DFT results

r2SCAN meta-GGA run on V₃B₃C (Cmcm) finished: cell volume per atom = 8 Å³ per atom
HSE06 hybrid DFT run on Zr3Pd3Zn2Al (Amm2), neutral Pd interstitial, 27-atom cell finished: electronic density of states near the Fermi level (within about 0.4 eV) = 0.457 states/eV per atom
DFT-LDA run on LaCo₂Zn₅ (Immm), (010) facet, 7.2 Å film (remark: doubtful: it includes the strain energy of another functional's geometry) finished: E_surf = 1.5 J/m^2
r2SCAN meta-GGA run on Ca₅Pd₄Au (P4/mmm), neutral Ca-on-Pd antisite defect (CaPd) (next to 8 Ca and 6 Pd), 40-atom cell, from the pure elements finished: formation enthalpy = 2.2 eV
v2-sregTM run on Zr₂Co₂Sn (Cmmm), (110) facet, 3.7 Å film finished: E_vac − EF = 3.5 eV
r²SCAN+SOC run on Hf₃TiAl₈ (R3m), Zr-for-Hf substitution (ZrHf) (next to 12 Al, 1 Hf and 3 Ti), 1 in 12 (remark: doubtful: it includes the strain energy of another functional's geometry) finished: substitution energy E_sub = -0.3 eV
GGA-PBEsol run on BaVS₃, (110) thin film, about 11 Å thick, with Te for the outermost S finished: mean nearest-neighbor separation = 2.471 Å, thickness d from the bottommost to the topmost atom = 10.47 Å, nearest-neighbor distance between a substituted site and the rest of the film = 2.620 Å
GGA-PBEsol run on MgRuIrGe (F-43m), Sn substituting for Mg, 1 in 8 finished: electronic density of states near the Fermi level (within about 0.4 eV) = 0.315 states/eV per atom
HSE06 hybrid DFT run on Ba₃SiI₂ (Fddd), (010) facet, 10.4 Å film finished: calculated minimum direct band gap = 0.835 eV
HSE06 hybrid DFT run on NaMgCuF₆ (P312), neutral H interstitial defect (Hᵢ), 27-atom cell, from the pure elements (remark: doubtful: it includes the strain energy of another functional's geometry) finished: formation enthalpy = -1.5 eV
TASK run on BaSi2 (P4332), (001) surface, 5.0 Å film finished: electron affinity = 2.6 eV [measured: BaSi2 (Pnma): electron affinity = 3.2 eV (film)]
DFT-LDA run on K₂MgZrSeS₃ (Pm) (remark: doubtful: it includes the strain energy of another functional's geometry) finished: formation enthalpy = -1.5 eV/atom
MACE-MPA-0+D3(BJ) (machine-learned potential) run on In₂Ga₅AlP₈ (P3m1), neutral P vacancy defect (VP) (site 6 of 8), 48-atom cell, from the pure elements finished: formation enthalpy = 2.3 eV
OFR2 run on AgAuAsPO₄ (Pm) (remark: doubtful: it includes the strain energy of another functional's geometry) finished: energy relative to the composition-weighted average of AgAuP₂O₄ and AgAuAs₂O₄ in their Pm forms = 12.75 meV per atom
HSE06 hybrid DFT run on Ba₂ZnO₃ (C2/c), Y-for-Ba substitution (YBa) (site 1 of 2), 1 in 8 finished: calculated largest eigenvalue gap in the neighborhood of the Fermi level = 3.252 eV, calculated E_gap (HOMO-LUMO) = 0.000 eV
GGA-PBEsol run on CaBi2SnO6 (R3), N substituting for O (4-fold site), 1 in 18 finished: total magnetization of the cell = 1 Bohr magnetons, max. atomic spin moment ms = 0.363 Bohr magnetons
r2SCAN meta-GGA run on Ca₅Ag₄Zn (P4/mmm), (110) facet, 7.8 Å film finished: mean nearest-neighbor separation = 3.101 Å, separation of the film's two opposite outermost atomic planes = 5.203 Å, shortest interatomic distance = 3.032 Å
BEEF-vdW run on CuSn2GaO4 (C2/m), neutral Cu-on-Sn antisite, 32-atom cell finished: calculated largest eigenvalue gap in the neighborhood of the Fermi level = 1.205 eV, calculated E_gap (HOMO-LUMO) = 0.000 eV
DFT-LDA run on RhPt4Al5 (P4/m), (101) surface, 5.6 Å film finished: electronic density of states near the Fermi level (within about 0.2 eV) = 0.403 states/eV per atom
TM run on Mg4Pt2InAl (P-6m2) finished: electronic density of states near the Fermi level (within about 0.4 eV) = 0.299 states/eV per atom
HSE06 hybrid DFT run on Co₃PdNi (R3m), (11-20) facet, 5.1 Å film finished: calculated band gap = 0.0 eV
r2SCAN meta-GGA run on ScCo₂ (P6₃/mmc), (10-10) facet, 12.4 Å film finished: magnetic moment = 0.9 μ_B/atom
GGA-PBEsol run on LaBi₂Sb₂ (Cmcm) finished: cell volume per atom = 29 Å³ per atom
DFT-LDA run on Zr₄Zn₂S (C2/m), (100) facet, 13.3 Å film finished: E_vac − EF = 3.9 eV
r2SCAN meta-GGA run on Ba₂Au (P-3m1), Ni-for-Au substitution (NiAu), 1 in 9 finished: cell length a = 4.733 Å, lattice constant c = 7.692 Å, mean distance between the dopant and its 6 nearest neighbours = 3.114 Å, ΔV_atom/V_atom = -1.478 %
GGA-PBEsol run on Au₃Sb₂ (Pbam), (010) facet, 4.2 Å film (remark: doubtful) finished: E_vac − EF = 4.7 eV
GGA-PBEsol run on Ta₄Nb₂VC₇ (R3m) finished: formation enthalpy = -0.6 eV/atom
BEEF-vdW run on τ-MnAl (P4/mmm), Co substituting for Mn, 1 in 16 (remark: doubtful: it includes the strain energy of another functional's geometry) finished: substitution energy E_sub = -0.1 eV
r²SCAN+rVV10 run on ScMnS₂ (P4/mmm) finished: electronic density of states near the Fermi level (within about 0.4 eV) = 0.371 states/eV per atom, spin polarization ratio near the Fermi energy = -49.14 %, max. atomic spin moment ms = 4.274 Bohr magnetons
r2SCAN meta-GGA run on Ti5AlPb2 (I4/mcm), (101) surface, 9.3 Å film finished: E_surf = 1.6 J/m^2
OFR2 run on MgLa₂Co₂ (P4/mbm) (remark: doubtful: it includes the strain energy of another functional's geometry) finished: formation enthalpy = 0.0 eV/atom
r2SCAN meta-GGA run on CaCuO2 (P4/mmm), W substituting for Ca, 25% W finished: electronic density of states near the Fermi level (within about 0.4 eV) = 0.417 states/eV per atom